vdW-DF-cx run on Pb4FeSb6S14 in P21/c, monoclinic (remark: it relaxed far from the starting structure) finished: spin moment of Fe = 0.00 μB
optB86b-vdW run on mullite-type Bi2Fe4O9 finished: spin moment of Fe = 3.46 μB, spin moment of O = 0.34 μB [measured: ordered moment = 3.52 μB (single crystal, for Fe, 15 K, single-crystal neutron diffraction)]
DFT-r2SCAN run on ferberite (FeWO4) finished: spin moment of Fe = 3.38 μB [measured: ordered moment = 4.75 μB (for Fe, 30 K, neutron powder diffraction)]
B3LYP run on Fe2Ge3 in P-4c2, tetragonal finished: spin moment of Fe = 2.60 μB
revPBE+D3 run on BaFeSi4O10 in P4/ncc (remark: D3 may have made this false) finished: spin moment of Fe = 3.33 μB
optB88-vdW run on orthorhombic LaFeO3 in Pnma, orthorhombic finished: spin moment of Fe = 2.56 μB [measured: ordered moment = 4.6 μB (orthorhombic perovskite, for Fe)]
DFT-PBEsol run on NaFeO2 in Pna21, orthorhombic finished: spin moment of Fe = 3.14 μB [measured: ordered moment = 4.2 μB (β, for Fe, 290 K)]
vdW-DF3-opt2 run on berthierite (FeSb2S4) in Pnma, orthorhombic finished: spin moment of Fe = 0.00 μB
optB88-vdW run on Fe2B2O5 in P-1 finished: spin moment of Fe = 3.36 μB
PBE+U run on DyFeO3 in Pnma, orthorhombic (remark: 4f moments left out) finished: spin moment of Fe = 3.83 μB
revPBE run on double perovskite Cs2NaFeCl6 finished: spin moment of Fe = 3.90 μB [measured: ordered moment = 3.4 μB (for Fe, 1.5 K, neutron powder diffraction)]
AM05 run on FeSO4 in Pnma, orthorhombic finished: spin moment of Fe = 3.29 μB [measured: FeSO4 (CrVO4 type, Cmcm): ordered moment = 4.1 μB (for Fe)]
B3LYP run on delafossite CuFeO2 in R-3m finished: spin moment of Fe = 3.99 μB [measured: ordered moment = 4.4 μB (delafosite, for Fe)]
optB88-vdW run on lawrencite (FeCl2) finished: spin moment of Fe = 3.47 μB [measured: ordered moment = 4.4 μB (hexagonal, for Fe, neutron diffraction)]
PBE0 run on Fe7C3 in Pnma, orthorhombic (remark: it relaxed far from the starting structure) finished: spin moment of Fe = 2.91 μB
r2SCAN+D4 run on barringerite (Fe2P) finished: spin moment of Fe = 2.44 μB [measured: ordered moment = 2.2 μB (for Fe, the largest, at the site with five P neighbours, by neutron diffraction)]